| crystal | symmetry | system | observed | functional | remark | result |
|---|---|---|---|---|---|---|
| Heusler VNi2Sn | - | - | - | DFT (PBE) | doubtful | magnetic moment per atom 0.18 μB per atom |
| CuRh2O4 | Fd-3m | - | - | DFT (PBE) | doubtful | electronic density of states near the Fermi level (within about 0.4 eV) 0.659 states/eV per atom; spin polarization near the Fermi level -19.44 % |
| Mo3Ni3Ge2Si | P-6 | - | - | PET-OMat-S (machine-learned potential) | - | VRH shear modulus G 87.99 GPa; Young's modulus (Voigt–Reuss–Hill average) 230.7 GPa; elastic stiffness coefficient c11 305.4 GPa; elastic stiffness coefficient c12 131.0 GPa; elastic stiffness coefficient c13 171.3 GPa; elastic stiffness coefficient c33 273.3 GPa |
| LaNi2P2 | I4/mmm | ε_[110] = +2%, uniaxial | unstrained LaNi2P2 (I4/mmm): a = 4.014, c = 9.647 Å (room-temperature powder XRD) | DFT (PBE) | - | unit-cell parameter a 4.040 Å; cell length c 9.575 Å; ρ 6.766 g/cm3; mean nearest-neighbor separation 2.473 Å; smallest first-neighbour distance of lanthanum 3.087 Å; longest La–X distance (X = first-shell neighbor) 3.152 Å |
| Nb4Te3 | R-3m | keeping the Bi4Te3 lattice | - | DFT (PBE) | - | computed band gap Eg 0.00 eV |
| zincblende GaN | F-43m | - | - | DFT (PBE) | - | energy difference ΔE with respect to the wurtzite phase 5.13 meV/atom |
| GaB2Sb2P | Amm2 | - | - | DFT-LDA | - | electronic density of states near the Fermi level (within about 0.4 eV) 0.292 states/eV per atom |
| Nb3W4Mo | Cmm2 | (001) in-plane biaxial strain of -1% | - | DFT (PBE) | - | unit-cell parameter a 3.180 Å; lattice parameter b 4.500 Å; cell length c 18.55 Å; ρ 13.89 g/cm3; mean nearest-neighbor separation 2.746 Å; smallest first-neighbour distance of tungsten 2.733 Å |